Calculated properties

Q: What does TASK give for Cd$_{4}$SeTe$_{3}$ (space group P4/mmm, #123)?
A: The density of states within about 0.2 eV of the Fermi energy is 0.212 states/eV per atom.

Q: What does AM05 give for InAl$_{3}$N$_{3}$As (space group Pm, #6) (at 16 GPa)?
A: The density of states within about 0.2 eV of the Fermi energy is 0.059 states/eV per atom.

Q: What does r²SCAN-L give for Sc$_{2}$Ru$_{3}$Sn (space group P$\bar{3}$m1, #164)?
A: The density of states within about 0.2 eV of the Fermi energy is 0.726 states/eV per atom.

Task: estimate the mBEEF result for TaIrGe (space group P$\bar{6}$m2, #187).
Answer: V/N 14.8 Å³/atom

Task: estimate the optB86b-vdW result for CdMg$_{4}$S$_{4}$Se (space group I$\bar{4}$m2, #119) (-3% biaxial strain in the (110) plane).
Answer: V/N 23.4 Å³/atom

Task: estimate the DFT-PBEsol result for InAl$_{3}$N$_{4}$ (space group Amm2, #38) (+1.5% biaxial strain in the (001) plane).
Answer: lowest zone-center optical phonon frequency (negative if imaginary) 135.3 cm^-1, average κ$_{L}$ at 300 K 76.08 W m-1 K-1 and average lattice thermal conductivity of the isotopically pure crystal at 300 K 76.53 W m-1 K-1

In the lab, MgZnO2 (alloy, P63mc) shows a band gap of 4.5 eV (film).
Q: What does DFT-HSE06 give for MgZnO$_{2}$ (space group P3m1, #156) (+2% biaxial strain in the (0001) plane)?
A: The calculated smallest valence-to-conduction band gap at the same k-point is 3.363 eV.

As measured, Sr2Si (Pnma) has a volume of 33.35 Å³/atom (diffraction).
Q: What does DFT-PBEsol give for cubic distrontium silicide?
A: The V/N is 35.8 Å³/atom.

Task: estimate the DFT-HSE06 result for Sr$_{3}$In$_{4}$ (space group Immm, #71).
Answer: V/N 33.9 Å³/atom

Task: estimate the DFT-HSE06 result for NbAuAl (space group P6$_{3}$/mmc, #194).
Answer: bulk modulus K 172 GPa

Task: estimate the DFT-r2SCAN result for Zr2Fe2Al (space group Immm) (+1.5% uniaxial strain along [100]).
Answer: a-axis lattice constant 4.141 Å, cell length b 5.142 Å, unit-cell edge length c 7.601 Å, ρ 6.590 g/cc, average nearest-neighbor distance 2.420 Å and shortest bond length from Al to its first coordination sphere 2.568 Å

Task: estimate the DFT-PBEsol result for Hf$_{5}$ZrRh$_{4}$Cu$_{2}$ (space group I4/mmm, #139).
Answer: bulk modulus K 173 GPa

Q: What does DFT-PBEsol give for Ca$_{2}$PtAuN (space group P4/mmm, #123)?
A: The elastic constant C$_{33}$ is 324.0 GPa, the elastic constant C$_{44}$ is 34.00 GPa, the isotropically averaged Drude plasma energy is 4.377 eV, the intraband plasma frequency ω$_{p}$ (E ∥ ab) is 3.491 eV, the Drude ħω_p (c-axis component) is 5.752 eV and the directionally averaged resistivity–mean free path product is 16.09 10⁻¹⁶ Ω m².

Q: What does SCAN give for NiCoSe$_{2}$ (space group R$\bar{3}$m, #166)?
A: The density of states within about 0.2 eV of the Fermi energy is 0.595 states/eV per atom, the mean Fermi velocity ⟨v$_{F}$⟩ is 2.251 10⁵ m/s, the near-E$_{F}$ spin polarization is -68.75 % and the maximum site-projected spin moment is 0.814 μ_B.

Q: What does r²SCANh give for CsLiTeO4 (space group F-43m)?
A: The calculated VBM–CBM gap is 4.59 eV.

As measured, unstrained ZrSe2 (P-3m1) has a band gap of 1.18 eV.
Task: estimate the r²SCAN+D3(BJ) result for ZrSe$_{2}$ (zirconium diselenide) (space group R$\bar{3}$m, #166) (+0.75% biaxial strain in the (0001) plane).
Answer: calculated VBM–CBM gap 0.63 eV